First-principles data

r2SCAN predicts that rhombohedral LaCa₂Ba in R3m has a total magnetic moment per atom of 0.2 μ_B/atom.
r2SCAN gives MgNi2-type Zn₂Ta a volume per atom of 15 A^3/atom.
r2SCAN+U gives monoclinic MnNa₂F₅ in P2₁/c a mean Bader basin volume V_Bader of Na of 8.4 Å3, a mean Bader basin volume V_Bader of Mn of 7.6 Å3 and a mean Bader basin volume V_Bader of F of 15.6 Å3.
r2SCAN predicts that orthorhombic Cu₉Mg₃La₂ in C222 has an EFG V_zz (La) of -6.02 ×10²¹ V/m², an EFG asymmetry parameter η at the La site of 0.04, a magnitude of C_Q(La) of 30.0 MHz and a frequency of the uppermost La NQR line of 6.43 MHz.
r2SCAN gives hexagonal Ga₃IrY₃Ge₂ in P6̄2m a perceptual lightness L* of 76, an a* of 4, a yellowness (b*) of -4 and a CIELAB chroma C* of 5.
r2SCAN gives SrPt12B6 in R-3m a reflectivity at 450 nm of 48 %, a reflectivity at 550 nm of 52 %, a reflectivity at 633 nm of 52 % and a reflectivity at 650 nm of 53 %.
In the lab, C20H18N2O8 (P-1) shows a volume of 9.98 Å³/atom (296 K, diffraction). r2SCAN+rVV10 gives triclinic C₂₀H₁₈N₂O₈ in P1̄ a volume per atom of 9 A^3/atom.
r2SCAN gives NaLi2RuH5 in Immm a calculated E_g^dir of 1.63 eV.
r2SCAN predicts that monoclinic CrRaTeO₆ in C2 has an electron occupation of the 3d subshell per chromium atom of 3.9, a normalized first moment of the occupied Cr 3d projected density of states about the VBM of -2.89 eV, an electron occupation of the 5s subshell per tellurium atom of 0.7, a normalized first moment of the occupied Te 5s projected density of states about the VBM of -9.87 eV, an electron occupation of the 5p subshell per tellurium atom of 1.2 and a normalized first moment of the occupied Te 5p projected density of states about the VBM of -5.96 eV.
r2SCAN predicts that trigonal Zn₆RhBa₂ in P3̄m1 has an ε_2 at 0.5 eV excluding the intraband (Drude) term of 61, an ε_2 at 0.75 eV excluding the intraband (Drude) term of 40, an ε_2 at 1 eV excluding the intraband (Drude) term of 24, an ε_2 at 1.25 eV excluding the intraband (Drude) term of 19, an ε_2 at 1.5 eV excluding the intraband (Drude) term of 17 and an ε_2 at 2 eV excluding the intraband (Drude) term of 13.
r2SCAN+U+rVV10 gives KNaCoBr4 in P21/m an electron effective mass of 40.00 m₀.
Experimentally, KCrF3 (I4/mcm) has a volume of 14.69 Å³/atom (diffraction). r2SCAN+U predicts that KCrF3 in I4/mcm has a volume per atom of 15 A^3/atom.
r2SCAN gives Y2Au7Al12 in P-3 a formation enthalpy of -0.6 eV/atom.
r2SCAN predicts that hexagonal ZnTa₄GeC₂ in P6̄m2 has a N_5d(E_F) of Ta in states/(eV·Ta atom) of 0.61, a N_3d(E_F) of Zn in states/(eV·Zn atom) of 0.020, a N_4s(E_F) of Ge in states/(eV·Ge atom) of 0.008, a N_4p(E_F) of Ge in states/(eV·Ge atom) of 0.47 and a N_2p(E_F) of C in states/(eV·C atom) of 0.053.
r2SCAN+rVV10 predicts that monoclinic NbCrS₄ in P2/m has a maximum integrated spin magnetization within an atomic sphere of 2.58 Bohr magnetons.
r2SCAN predicts that orthorhombic Ru₂LaB₆ in Immm (remark: metallic, and in good metals electrons carry most of the heat) has a bulk-to-shear modulus ratio of 1.74, a longitudinal sound velocity of 7.69 km/s, a shear wave velocity of 4.39 km/s, a Debye sound velocity v_D of 4.88 km/s, a θ_D of 667 K and a κ_L,min of 1.9 W/(m K).
r2SCAN gives trigonal HfPt₂O₆ in P3̄1m an average net Bader charge per Pt atom of 1.68 e, an average net Bader charge per Hf atom of 2.76 e and an average net Bader charge per O atom of -1.02 e.
r2SCAN gives tetragonal FeZrAs in I4/mmm a perceptual lightness L* of 77, an a* of -1, a yellowness (b*) of 5 and a CIELAB chroma C* of 5.
r2SCAN+rVV10 gives monoclinic UAg₂Ca₂S₆ in C2/m an electron effective mass of 42.00 m₀.
r2SCAN+rVV10 predicts that orthorhombic InLa₄SbN in Cmcm has a mean Bader basin volume V_Bader of La of 25.4 Å3, a mean Bader basin volume V_Bader of In of 45.7 Å3, a mean Bader basin volume V_Bader of Sb of 45.8 Å3 and a mean Bader basin volume V_Bader of N of 15.1 Å3.
r2SCAN+U gives triclinic Co₂CrV₃P₆O₂₄ in P1 an energy above the ground-state hull of 10 meV per atom and a density of 3.47 g/cc.
r2SCAN+rVV10 gives tetragonal Na₂RbSbS₄ in I4̄2m a normalized first moment of the occupied S 3p projected density of states about the VBM of -1.19 eV.
r2SCAN predicts that PdCuZn in P21/m has an ε_2 at 0.5 eV excluding the intraband (Drude) term of 33, an ε_2 at 0.75 eV excluding the intraband (Drude) term of 17, an ε_2 at 1 eV excluding the intraband (Drude) term of 9.3, an ε_2 at 1.25 eV excluding the intraband (Drude) term of 8.7, an ε_2 at 1.5 eV excluding the intraband (Drude) term of 9.9 and an ε_2 at 2 eV excluding the intraband (Drude) term of 13.
GW (G0W0 from HSE06) gives orthorhombic Cd₃HgO₄ in Pmn2₁ a Z(VBM) of 0.72 and a QP weight at the CBM of 0.79.